Simulation summary

MACE-MPA-0 (machine-learned potential) gives Sn2SiGeO8 (Immm) a formation energy of -1.98 eV per atom.
r2SCAN gives a Sb substitutional on S in galena (lead sulfide) (1-in-16 replacement) (remark: doubtful: it includes the strain energy of another functional's geometry) a substitution energy of 2.30 eV.
LDA predicts that neutral antisite Si on the Ge sublattice (site 2 of 5) in Ge5Si11 (Pm) (32 atoms per supercell) has a calculated widest gap near the Fermi level of 0.263 eV and a calculated gap between filled and empty levels of 0.263 eV.
LDA predicts that BeGeAsP (Pm) has a calculated band gap of 0.00 eV.
HSE06 gives the (001) surface of monoclinic ZrO2 (P21/c) (10.6 Å film) (remark: doubtful: the cells may differ in a second way, such as a distortion that only some of them made, so their differences needn't come from the stated change) a calculated band gap of 5.47 eV. In the lab, bulk ZrO2 (P21/c) shows a band gap of 5.5 eV.
PBE predicts that neutral antisite In on the As sublattice (site 1 of 3) in In4PAs3 (P3m1) (32 atoms per supercell) has a mean outward shift of the defect site's first shell of neighbours of 0.135 Å and a largest shift of a host atom of 0.178 Å.
PBEsol gives Si5C (I-4m2) a density of states within about 0.2 eV of the Fermi level of 0.063 states/eV per atom.
r2SCAN predicts that N substituting for O (site 1 of 4) in WRe2O9 (P4/mmm) (5.56% N) has a density of states within about 0.4 eV of the Fermi level of 0.175 states/eV per atom.
HSE06@PBE predicts that the (100) surface of SnGeO4 (Cmmm) (12.9 Å film) has an ionization potential of 9.34 eV.
r2SCAN predicts that the (11-20) surface of Ag (R-3m) (5.7 Å film) has a work function of 4.11 eV. Experiment gives Ag (Fm-3m) a work function of 4.5 eV (value at 0 K).
PBEsol predicts that a Ni substitutional on Al in Al4ZnMgS8 (I-4m2) (1-in-8 replacement) has a lattice constant a of 7.094 Å, a lattice constant c of 10.02 Å, a mean distance from the doped site to its 6 nearest neighbours of 2.338 Å and a change in volume per atom of -1.335 %.
PBEsol gives a neutral Ti-site vacancy in rutile (titanium dioxide) (24 atoms per supercell) a net spin moment of the cell of 3.987 μB and a largest spin moment on one atom of 0.768 μB.
PBE predicts that rutile MoO2 (P42/mnm) has a net magnetic moment of 0.62 μB per atom.
PBE+D3(BJ) gives In4Sb3As (P-43m) (remark: doubtful) a highest zone-centre vibration of the computed cell of 188.7 cm⁻¹.
HSE06 gives ScInO3 (11-20) (P3m1) (8.4-Å-thick slab) a calculated smallest direct gap of 3.632 eV.
PET-OMat-S (machine-learned potential) predicts that Co2NiSi6 (I4/mmm) has a volume of 12.9 Å³ per atom.
PBE gives a neutral N-site vacancy (next to 6 Al) in Al3ScN4 (Pm-3m) (32 atoms per supercell) a mean outward shift of the defect site's first shell of neighbours of 0.066 Å and a largest shift of a host atom of 0.066 Å.
PBE predicts that rock-salt titanium carbide (110) (4.6-Å-thick slab) has a work function of 4.03 eV. As measured, it has a work function of 3.7 eV ((110) face).
SevenNet-l3i5 (machine-learned potential) predicts that Rh2EuAs2 (I4/mmm) has a volume of 19.7 Å³ per atom.
HSE06 gives TiZrBa2O6 (P4/mmm) a calculated band gap of 3.70 eV. When TiZrBa2O6 (alloy, Pm-3m) is measured, the band gap is 3.3 eV (diffuse reflectance).
r2SCAN gives wurtzite indium antimonide (11-20) (4.6-Å-thick slab) an ionization potential of 5.23 eV. In the lab, InSb (F-43m) shows an ionisation energy of 4.8 eV (photoemission threshold).
PW91 predicts that NbTiSi4 (010) (P21/m) (7.1-Å-thick slab) has a calculated band gap of 0.00 eV.
LAK gives ZrAl3 (C2/m) a density of states within about 0.4 eV of the Fermi level of 0.236 states/eV per atom.
PBE predicts that Sn4GeSi3 (Pm) has a lattice constant a of 7.460 Å, a lattice constant b of 4.288 Å, a lattice constant c of 7.520 Å and a β of the conventional cell of 109.5 °.
PBE predicts that VNb2N3 (Pmn21) has a lattice constant a of 2.908 Å, a lattice constant b of 8.426 Å, a lattice constant c of 5.007 Å, a density of 7.546 g/cm³, a mean distance to the nearest neighbour of 2.154 Å and a shortest distance between two atoms of 2.144 Å.
PBEsol gives Be2CaGe2 (P4/nmm) a density of states within about 0.4 eV of the Fermi level of 0.142 states/eV per atom.
optB88-vdW gives NiPdFeMn (P4mm) a calculated band gap of 0.00 eV.
r2SCAN predicts that a neutral B interstitial in MnP-type PdGe (Pnma) (32-atom cell) has a density of states within about 0.4 eV of the Fermi level of 0.309 states/eV per atom.
MEAM (force field) gives Li3Mg (Fm-3m) a shear modulus (Hill average) of 6.17 GPa, a Young's modulus (Hill average) of 16.43 GPa, an energy of mixing from Li and Mg in the Im-3m structure of -41.92 meV/atom and a Poisson's ratio (Hill average) of 0.332.
PBE predicts that a (110)-oriented surface of hafnon (hafnium silicate) (9.4-Å-thick slab) has a mean distance to the nearest neighbour of 1.727 Å, a distance between the film's outermost nuclei of 8.930 Å and a shortest distance between two atoms of 1.630 Å.
PW91 gives AlInAsSb (11-20) (R3m) (4.4-Å-thick slab) (remark: doubtful: it includes the strain energy of another functional's geometry) a surface energy of 0.35 J/m².
r2SCAN predicts that neutral H in an interstitial position in cadmium diarsenide (I4122) (24 atoms per supercell) has a largest shift of a host atom of 0.558 Å.